formula  space group  system  functional  theoretical bandgap [eV]  experiment
ordered Sc0.5Al0.5N  P3m1, trigonal  uniaxial strain ∥ [11-20]: -3.6%  DFT-PBEsol  3.04  -
zinc-blende copper monochloride  F-43m, cubic  -  rSCAN  0.94  band gap = 3.4 eV
rhombohedral graphite (carbon)  R-3m, rhombohedral  ε_biax = +2% in the (0001) plane, all other strains zero  rev-vdW-DF2  0.00  unstrained C (diamond, Fd-3m): band gap = 5.5 eV (300 K)
BePS3  -  two-dimensional crystal  DFT-HSE06  3.10  -
tetragonal barium metatitanate  -  uniaxial strain ∥ [001]: +0.5%  DFT-PBEsol  1.76  unstrained BaTiO3 (tetragonal, P4mm): band gap = 3.2 eV
WMoS3Te  P3m1  -  DFT (LDA)  0.43  -
ordered Cd0.25Mg0.75O  P3m1, trigonal  shear strain of +1.8% between the [0001] and [11-20] directions  HSE06@PBE  2.57  -
karrooite (magnesium dititanate)  -  -  DFT-r2SCAN  3.22  band gap = 3.4 eV (pseudobrookite)
tetraindium triselenide (In4Se3)  Pnnm, orthorhombic  ε_biax = +3.6% in the (001) plane, all other strains zero  HSE03  0.39  unstrained In4Se3 (Pnnm): band gap = 0.65 eV
CrTi2VC4  C2/m, monoclinic  (100) in-plane biaxial strain of -1.6%  DFT-PBEsol  0.00  -
LiBeBi  P4/nmm, tetragonal  -  DFT-r2SCAN  0.67  -
ordered Ga0.5Al0.5BSb2  Pmm2, orthorhombic  -  DFT-HSE06  0.00  -
rock-salt strontium monotelluride  Fm-3m, cubic  +2% [111] uniaxial strain, lateral dimensions fixed  PBE0@PBE  3.23  unstrained SrTe (Fm-3m): smallest direct gap = 3.6 eV (optical spectroscopy)
ordered EuCd0.5Zn0.5  P4/mmm, tetragonal  3 GPa  LDA (VWN)  0.00  -
TiSiC2  P63mc, hexagonal  -  DFT-PBEsol  0.99  -
MgSn5O6  Cm, monoclinic  -  HSE06@PBE  1.28  -